First-principles data

crystal; space group; case; method; remark; result; lab value
zinc-blende indium monophosphide; -; +1.5% biaxial strain in the (111) plane; GGA-PBE; -; calculated energy band gap 0.28 eV; unstrained InP (F-43m): band gap = 1.42 eV (Varshni fit to 0 K)
zinc-blende CdTe; F-43m; +3% biaxial strain in the (001) plane; revPBE+D3(BJ); -; calculated minimum direct band gap 0.618 eV; unstrained CdTe (sphalerite, F-43m): band gap = 1.5 eV (at Γ)
VNbC; No. 156; -; GGA-PBEsol; doubtful; "direction-averaged ωp 2.814 eV; free-carrier plasma energy in the c direction 2.916 eV; ρ × λ parallel to the c axis 18.04 10⁻¹⁶ Ω m²"; -
NbAgCuAl; No. 99; -; SevenNet-0 (machine-learned potential); "doubtful: it relaxed to a cell whose proportions differ from the given one's by over 8%; without LO-TO splitting"; top zone-centre optical mode 377 1/cm; -
TiCl2; Fm-3m; -; HSE; -; calculated energy band gap 3.19 eV; -
zinc-blende magnesium monosulfide; -; -; PET-OMAD-S (machine-learned potential); -; "isotropic shear modulus μ (Hill approximation) 17.68 GPa; Hill Young's modulus EH 47.97 GPa; C11 69.23 GPa; C12 49.08 GPa; C44 25.75 GPa; frequency of the highest optical mode at Γ in the computed cell 330.2 1/cm"; -
InAlO3; R3m; -; MACE-MPA-0 (machine-learned potential); -; volume 11.2 Å3/atom; -
MAX-phase Ti2CGe; -; +1.5% uniaxial strain along [0001]; GGA-PBEsol; -; "phonon resistivity ρph perpendicular to c at T = 300 K 14.79 μΩ-cm; phonon contribution to the c-axis resistivity at 300 K 18.07 μΩ-cm; EPC constant λ 0.299; electronic mean free path at T = 300 K 9.002 nm"; unstrained Ti2CGe (211 MAX phase, P63/mmc): resistivity = 30 μΩ cm (300 K)